Calculated properties

Formula & Symmetry & Case & Functional & Remark & Result & experiment \\
\hline
PdPt$_{2}$Ta & Pmmn & biaxially strained by -0.8% in the (001) plane & r²SCAN & - & cell volume per atom 15 A^3/atom & - \\
Ce$_{2}$CN$_{2}$O$_{2}$ & P$\bar{3}$m1 & in the Sm$_{2}$CN$_{2}$O$_{2}$ lattice & GGA-PBEsol & - & calculated bandgap 0.0 eV & - \\
NbRb$_{3}$O$_{4}$ & I$\bar{4}$2m & biaxially strained by +4.5% in the (100) plane & GGA-PBEsol & - & strain-induced change in total energy 10.10 meV atom⁻¹; average in-plane stress (tensile positive) 1.508 GPa & - \\
As$_{2}$Te$_{3}$ (diarsenic tritelluride) & R$\bar{3}$c & - & GGA-PBEsol & - & cell volume per atom 29 A^3/atom & As2Te3 (C2/m): volume 28.45 Å³/atom (diffraction) \\
Nb$_{2}$PdSe$_{6}$ & C2/m & biaxially strained by +1.5% in the (100) plane & r²SCAN+D3(BJ) & - & cell volume per atom 22 A^3/atom & - \\
PtLaGeSi & Cmcm & - & PET-OMat-S (machine-learned potential) & - & polycrystalline shear modulus in the Voigt-Reuss-Hill approximation 50.57 GPa; Hill-averaged Young's modulus 130.2 GPa; Poisson's ratio (Hill) 0.287; v$_{L}$ (polycrystal) 4.389 km/s; aggregate shear-wave velocity V$_{S}$ 2.399 km/s; Debye temperature Θ$_{D}$ from the average sound velocity 290.8 K & - \\
NaCuSe & P63/mmc & - & PET-OMAD-S (machine-learned potential) & - & bulk modulus B$_{0}$ 42 GPa & - \\
Bi$_{2}$Ga$_{2}$Se$_{5}$ & P$\bar{3}$m1 & - & r²SCAN+rVV10 & - & cell volume per atom 25 A^3/atom & - \\
HgMg3STe3 & R3m & - & GGA-PBEsol & - & calculated smallest valence-to-conduction band gap at the same k-point 0.487 eV & - \\
Al$_{2}$Ga$_{4}$InN$_{7}$ & R3m & - & GGA-PBEsol & - & cell volume per atom 12 A^3/atom & - \\
TcCl$_{6}$ & P$\bar{3}$1m & - & LDA & doubtful: the smearing may have much effect on the result & highest spin moment of any atom 0.000 Bohr magnetons & - \\
HgSbAs & R3m & - & LDA & - & D(E) averaged from about 0.2 eV below to about 0.2 eV above E$_{F}$ 0.235 states/eV per atom; mean Fermi speed 6.381 10⁵ m/s & - \\
Al5N2P2Sb & R3m & on the lattice of Ga5N2P2Sb & GGA-PBEsol & doubtful & D(E) averaged from about 0.2 eV below to about 0.2 eV above E$_{F}$ 0.228 states/eV per atom & - \\
C$_{16}$H$_{10}$ZnN$_{4}$O$_{2}$ & P$\bar{1}$ & - & r²SCAN+D3(BJ) & doubtful & m$_{e}$* 6.34 m_0 & - \\
Sn$_{4}$LaSr & P2/m & - & BEEF-vdW & doubtful: it relaxed to a cell whose proportions differ from the given one's by over 8% & cell volume per atom 33 A^3/atom & - \\
Co$_{3}$FeV$_{2}$ & C2 & - & GGA-PBEsol & - & minimum first-shell distance around Co 2.432 Å; longest Co bond length in the first coordination shell 2.611 Å & - \\
GaCu$_{2}$AuMg$_{4}$ & R$\bar{3}$m & - & GGA-PBEsol & - & lowest Γ-point phonon frequency excluding acoustic modes (imaginary reported as negative) 55.20 cm-1 & - \\
Al$_{3}$B$_{3}$N$_{4}$As$_{2}$ & P3m1 & - & rev-vdW-DF2 & - & calculated bandgap 0.0 eV & - \\
Al$_{4}$AuCuSc$_{6}$ & I4/mmm & - & GGA-PBEsol & - & calculated bandgap 0.0 eV & - \\
SrRuTeO6 & P312 & - & N12 & - & lowest Γ-point phonon frequency excluding acoustic modes (imaginary reported as negative) 124.6 cm-1 & - \\
ordered Sr$_{2}$Ta$_{0.5}$Nb$_{0.5}$NO$_{3}$ & Amm2 & - & TASK & - & calculated smallest valence-to-conduction band gap at the same k-point 1.625 eV & - \\
CaBaGeS4 & No. 11 & - & HSE & - & strong-absorption edge at α = 10 × 10⁴ cm⁻¹ 4.576 eV; optical reflectivity at a wavelength of 589 nm 14.95 %; 589 nm refractive index 2.261; extinction coefficient k at 589 nm 0.000; 193 nm refractive index 2.800; extinction coefficient k at 193 nm 1.319 & - \\
Cu$_{3}$Au$_{4}$Ru & Pmmm & - & HSE & - & cell volume per atom 15 A^3/atom & - \\
IrSm$_{5}$LaSe$_{2}$ & Amm2 & in the LaLu$_{5}$IrSe$_{2}$ lattice & HSE & - & D(E) averaged from about 0.2 eV below to about 0.2 eV above E$_{F}$ 0.512 states/eV per atom; near-E$_{F}$ spin polarization 13.32 %; highest spin moment of any atom 6.067 Bohr magnetons & - \\
Co$_{2}$FeGe & P4/mmm & - & PBEsol+SOC & - & D(E) averaged from about 0.2 eV below to about 0.2 eV above E$_{F}$ 0.828 states/eV per atom; highest spin moment of any atom 2.691 Bohr magnetons; highest atom-resolved orbital moment m$_{L}$ in absolute value 0.068 Bohr magnetons & - \\
ordered Zn$_{0.25}$Cd$_{0.5}$Hg$_{0.25}$S & I$\bar{4}$2m & - & MN15 & - & calculated smallest valence-to-conduction band gap at the same k-point 3.103 eV; median photon energy hν for optical transitions 8.112 eV & - \\
Ta$_{5}$Sb & Cmmm & - & SevenNet-l3i5 (machine-learned potential) & doubtful: it relaxed to a cell whose proportions differ from the given one's by over 8% & lowest Γ-point phonon frequency excluding acoustic modes (imaginary reported as negative) 39.45 cm-1 & - \\
GaZnSbS & R3m & - & r²SCAN & doubtful: the gap is so narrow that the bands may be inverted & reciprocal of the direction-averaged inverse hole effective mass 0.143 m_0 & - \\
LuCuSSe & C2/m & - & r²SCAN & - & E$_{f}$ -1.5 eV per atom & - \\
Cd$_{2}$CoC$_{10}$N$_{4}$O$_{8}$H$_{14}$Cl$_{4}$ & P$\bar{1}$ & - & HSE & - & calculated bandgap 3.7 eV & - \\
CdSrBaP$_{2}$ & Cmc2$_{1}$ & - & r²SCAN & - & reciprocal of the direction-averaged inverse hole effective mass 0.379 m_0 & - \\
ReW$_{2}$S$_{4}$Se$_{2}$ & Cm & at a pressure of 2 GPa & r²SCAN+D3(BJ) & - & unit-cell parameter a 12.43 Å; lattice constant b 3.195 Å; cell length c 9.580 Å; mass per unit volume 8.608 g/cm^3; nearest-neighbor distance averaged over all atoms 2.416 Å; minimum first-shell distance around S 2.373 Å & - \\